Computed values

SrCd2Sb2 (P-3m1) / PBE / density 5.876 g/cm³ / mean distance to the nearest neighbour 3.015 Å / lattice constant a 4.794 Å / lattice constant c 7.893 Å / mean distance from the Sr site to its 6 nearest neighbours 3.400 Å [experiment: a = 4.709, c = 7.822 Å (diffraction)]
Au (Fm-3m) / PBE / density 18.23 g/cm³ / lattice constant a 4.155 Å [experiment: density = 19.32 g/cm³ (cast), a = 4.08 Å (fcc)]
delafossite CuInO₂ / PBEsol / density 6.445 g/cm³ / mean distance to the nearest neighbour 1.911 Å / lattice constant a 3.297 Å / lattice constant c 17.27 Å / mean distance from the Cu site to its 2 nearest neighbours 1.823 Å [experiment: a = 3.29, c = 17.39 Å (3-layer polytype, powder)]
tetragonal BaTiO₃ (No. 99) / PBE / density 5.734 g/cm³ / mean distance to the nearest neighbour 2.093 Å / lattice constant a 3.996 Å / lattice constant c 4.228 Å / mean distance from the Ba site to its 8 nearest neighbours 2.827 Å [experiment: density = 6.02 g/cm³ (tetragonal, calculated from crystal structure), a = 4.01 Å]
La₃Co₂ (No. 148) / r2SCAN / density 7.108 g/cm³ / mean distance to the nearest neighbour 2.665 Å / lattice constant a 8.965 Å / lattice constant c 16.15 Å / mean distance from the Co site to its 9 nearest neighbours 2.995 Å
Nb2Se5 (I4/mmm), at 6 GPa / PBEsol / density 5.626 g/cm³ / mean distance to the nearest neighbour 2.470 Å / shortest distance from Se to its first shell of neighbours 2.459 Å / longest distance from Se to its first shell of neighbours 2.542 Å / change in volume -37.13 %
La₂TiVS₆ (No. 225) / PBEsol / density 4.814 g/cm³ / mean distance to the nearest neighbour 2.485 Å / lattice constant a 9.225 Å / mean distance from the V site to its 6 nearest neighbours 2.285 Å
B1 InN / PBE / density 8.199 g/cm³ / mean distance to the nearest neighbour 2.354 Å / lattice constant a 4.708 Å / mean distance from the N site to its 8 nearest neighbours 2.598 Å [experiment: InN (hexagonal, P63mc): density = 6.88 g/cm³ (298 K)]
L12 TaCo₃ / PBEsol / density 12.87 g/cm³ / mean distance to the nearest neighbour 2.537 Å / lattice constant a 3.588 Å / mean distance from the Ta site to its 12 nearest neighbours 2.537 Å [experiment: density = 12.25 g/cm³ (α, Cu3Au type, X-ray density, metastable phase, X-ray diffraction), a = 3.647 Å (α, Cu3Au type, metastable phase, X-ray diffraction)]
Na2BeSiO4 (Pc) / PBEsol / density 2.835 g/cm³ / mean distance to the nearest neighbour 1.807 Å / lattice constant a 4.971 Å / lattice constant b 5.042 Å / lattice constant c 8.476 Å / β of the conventional cell 125.8 °
GeO₂ (No. 87) / PBE+D3(BJ) / density 4.958 g/cm³ / mean distance to the nearest neighbour 1.896 Å / lattice constant a 9.839 Å / lattice constant c 2.895 Å / shortest distance from Ge to another atom 1.888 Å [experiment: GeO2 (phase not stated): density = 4.25 g/cm³]
LiCaBr₃ (No. 221) / r2SCAN / density 2.654 g/cm³ / mean distance to the nearest neighbour 3.054 Å / lattice constant a 5.640 Å / mean distance from the Li site to its 12 nearest neighbours 3.988 Å
PbSi (I-4m2) / PBE / density 7.924 g/cm³ / mean distance to the nearest neighbour 2.907 Å / lattice constant a 5.598 Å / lattice constant c 3.147 Å / mean distance from the Si site to its 6 nearest neighbours 2.987 Å
ScAl₃O₆ (No. 146) / PBE / density 3.886 g/cm³ / mean distance to the nearest neighbour 1.900 Å / lattice constant a 4.958 Å / lattice constant c 13.36 Å / mean distance from the Al site to its 6 nearest neighbours 1.946 Å
Au₂In₆Bi (No. 164) / PBEsol / density 9.109 g/cm³ / mean distance to the nearest neighbour 2.874 Å / lattice constant a 4.702 Å / lattice constant c 24.59 Å / mean distance from the Bi site to its 8 nearest neighbours 3.202 Å
La₂TiScO₆ (No. 148) / PBE / density 5.939 g/cm³ / mean distance to the nearest neighbour 2.117 Å / lattice constant a 5.774 Å / lattice constant c 13.55 Å / mean distance from the Sc site to its 3 nearest neighbours 2.107 Å
Hf₃V₂N₅ (No. 71) / PBEsol / density 11.44 g/cm³ / mean distance to the nearest neighbour 2.127 Å / lattice constant a 3.088 Å / lattice constant b 4.373 Å / lattice constant c 15.21 Å / mean distance from the V site to its 6 nearest neighbours 2.133 Å
Bi₄SbO₄I (No. 12) / r2SCAN / density 9.028 g/cm³ / mean distance to the nearest neighbour 2.473 Å / lattice constant a 13.44 Å / lattice constant b 3.981 Å / lattice constant c 8.198 Å / β of the conventional cell 105.6 °
ordered Al₀.₂₅Sc₀.₇₅N (No. 47) / PBEsol / density 4.285 g/cm³ / mean distance to the nearest neighbour 2.157 Å / lattice constant a 3.092 Å / lattice constant b 4.423 Å / lattice constant c 6.173 Å / mean distance from the Al site to its 6 nearest neighbours 2.150 Å
Ag (Fm-3m), +2.4% uniaxial strain along [110] / PBE / density 9.971 g/cm³ / mean distance to the nearest neighbour 2.925 Å / shortest distance from Ag to its first shell of neighbours 2.925 Å / longest distance from Ag to its first shell of neighbours 3.003 Å / mean transverse strain -0.837 % [experiment: unstrained Ag (Fm-3m): density = 10.5 g/cm³ (pure)]
W₃Ru₃P₂ (No. 6) / PBEsol / density 13.43 g/cm³ / mean distance to the nearest neighbour 2.433 Å / lattice constant a 5.074 Å / lattice constant b 2.965 Å / lattice constant c 7.536 Å / β of the conventional cell 90.53 °
ordered ReSe₀.₇₅Te₁.₂₅ (No. 6) / rev-vdW-DF2 / density 9.529 g/cm³ / mean distance to the nearest neighbour 2.593 Å / lattice constant a 6.158 Å / lattice constant b 3.272 Å / lattice constant c 14.01 Å / β of the conventional cell 91.30 °
CuSiO₃ (No. 31) / PBE / density 3.215 g/cm³ / mean distance to the nearest neighbour 1.670 Å / lattice constant a 2.854 Å / lattice constant b 5.113 Å / lattice constant c 9.884 Å / mean distance from the Cu site to its 4 nearest neighbours 2.094 Å
CaIn₂Se₄ (No. 39) / PBEsol / density 4.980 g/cm³ / mean distance to the nearest neighbour 2.632 Å / lattice constant a 10.24 Å / lattice constant b 8.561 Å / lattice constant c 8.909 Å / mean distance from the Ca site to its 4 nearest neighbours 2.938 Å
Sr2HfZrO6 (Pmma) / PBE / density 6.392 g/cm³ / mean distance to the nearest neighbour 2.180 Å / lattice constant a 8.210 Å / lattice constant b 5.847 Å / lattice constant c 5.855 Å
InAlN2 (Cm) / PBEsol / density 5.510 g/cm³ / mean distance to the nearest neighbour 1.959 Å / lattice constant a 12.12 Å / lattice constant b 3.307 Å / lattice constant c 5.770 Å / β of the conventional cell 117.8 °
Ba3HfPb2O9 (P4/mmm) / PBE / density 8.001 g/cm³ / mean distance to the nearest neighbour 2.308 Å / lattice constant a 4.299 Å / lattice constant c 12.90 Å / mean distance from the Pb site to its 6 nearest neighbours 2.166 Å
ZnSnN2 (P-6m2) / PBE+D3(BJ) / density 5.962 g/cm³ / mean distance to the nearest neighbour 1.990 Å / lattice constant a 3.447 Å / lattice constant c 5.741 Å / mean distance from the Sn site to its 3 nearest neighbours 1.990 Å
ordered Rb₀.₅Na₀.₅F (No. 166) / PBE / density 3.396 g/cm³ / mean distance to the nearest neighbour 2.548 Å / lattice constant a 3.669 Å / lattice constant c 18.43 Å / mean distance from the Rb site to its 6 nearest neighbours 2.778 Å
ordered Hf₀.₅Zr₀.₅SiO₄ (No. 115) / PBEsol / density 5.551 g/cm³ / mean distance to the nearest neighbour 1.831 Å / lattice constant a 3.715 Å / lattice constant c 9.839 Å / mean distance from the Si site to its 6 nearest neighbours 1.835 Å
B2 CoGa (No. 221), -1.5% (001) biaxial strain / r2SCAN / density 9.361 g/cm³ / mean distance to the nearest neighbour 2.457 Å / shortest distance from Co to its first shell of neighbours 2.457 Å / longest distance from Co to its first shell of neighbours 2.457 Å / strain normal to the (001) plane 2.275 %
ordered BaZr₀.₅Ti₀.₅O₃ (No. 225), -1% (001) biaxial strain / PBEsol / density 6.360 g/cm³ / mean distance to the nearest neighbour 2.153 Å / shortest distance from Zr to its first shell of neighbours 2.076 Å / longest distance from Zr to its first shell of neighbours 2.104 Å / strain normal to the (001) plane 0.631 %